First-principles data

| crystal | symmetry | system | observed | method | remark | result |
|---|---|---|---|---|---|---|
| PtNiSi2(100) | Pmn21 | 10.5 Å film | - | revPBE | doubtful: it includes the strain energy of another functional's geometry | surface energy 1.62 J/m2 |
| NbP | I41md | (110) surface, 4.7 Å film | bulk NbP (I41md): band gap = 0 eV (a metal, no gap) | HSEsol | - | calculated band gap 0.00 eV |
| ordered ZnS0.5Se0.5(11-20) | R3m | 7.8 Å film | - | DFT (LDA) | - | electron affinity 3.77 eV |
| B2 TiRu | Pm-3m | (110) surface, 8.7 Å film | - | DFT-PBE | - | work function 4.54 eV |
| ZrSiO4(100) | I-4m2 | 5.6 Å film | - | DFT-PBE | - | ionization potential 5.86 eV |
| tetradymite (Bi2Te2S) | R-3m | 2D form, 1 layer | bulk Bi2Te2S (R-3m): band gap = 0.22 eV (polycrystal, from the Seebeck coefficient against temperature) | HSEsol | - | calculated band gap 1.39 eV |
| HfZrTiN3 | Imm2 | - | - | DFT-PBE | - | volume 11.2 Å³/atom |
| α-Li3N | - | neutral V_Li center (2-fold site), 32-atom cell, N-rich | - | DFT-PBEsol | - | formation energy 2.31 eV |